- Zr(SCN)2Cl2 in P-1, No. 2: r²SCAN+D4 (remark: without LO-TO splitting) ω_max(Γ) 2097 1/cm
- MgIn2Te4 in I-4, No. 82: DFT-r2SCAN (remark: without LO-TO splitting) ω_max(Γ) 254 1/cm
- Nb2B2O7(C2O4) in Cm: r²SCAN+rVV10 (remark: without LO-TO splitting) ω_max(Γ) 1732 1/cm
- Bi(CO3)F in Fdd2, No. 43: DFT-HSE06 (remark: without LO-TO splitting) ω_max(Γ) 1583 1/cm
- NaAlF4 in P21/m, No. 11: DFT-r2SCAN (remark: without LO-TO splitting) ω_max(Γ) 743 1/cm
- K2SiAs2 in Ibam, No. 72: r²SCAN+rVV10 (remark: without LO-TO splitting) ω_max(Γ) 419 1/cm
- AcTaO4 in Cmc21, No. 36: DFT-r2SCAN (remark: without LO-TO splitting) ω_max(Γ) 814 1/cm
- TlLaGeCl6 in P3, No. 143: r²SCAN+rVV10 (remark: without LO-TO splitting) ω_max(Γ) 284 1/cm
- Na6ZnS4 in P63mc, No. 186: r²SCAN+rVV10 (remark: without LO-TO splitting) ω_max(Γ) 314 1/cm
- LaBN2 in R-3m, No. 166: DFT-r2SCAN (remark: without LO-TO splitting) ω_max(Γ) 1702 1/cm
- LiCa4(BO3)3 in Cc, No. 9: DFT-r2SCAN (remark: without LO-TO splitting) ω_max(Γ) 1339 1/cm
- γ-LiBO2: DFT-r2SCAN (remark: without LO-TO splitting) ω_max(Γ) 969 1/cm
- K2PtAs2 in Cmcm, No. 63: DFT-r2SCAN (remark: without LO-TO splitting) ω_max(Γ) 289 1/cm
- K3V(O2)4 in I-42m, No. 121: r²SCAN+rVV10 (remark: without LO-TO splitting) ω_max(Γ) 966 1/cm [experiment: highest zone-centre phonon 888 cm⁻¹ (powder, room-temperature Raman)]
- Sb(TeO3)F in P21, No. 4: r²SCAN+D4 (remark: without LO-TO splitting) ω_max(Γ) 786 1/cm
- Cs3LiAg2Te3 in P3m1, No. 156: r²SCAN+rVV10 (remark: without LO-TO splitting) ω_max(Γ) 311 1/cm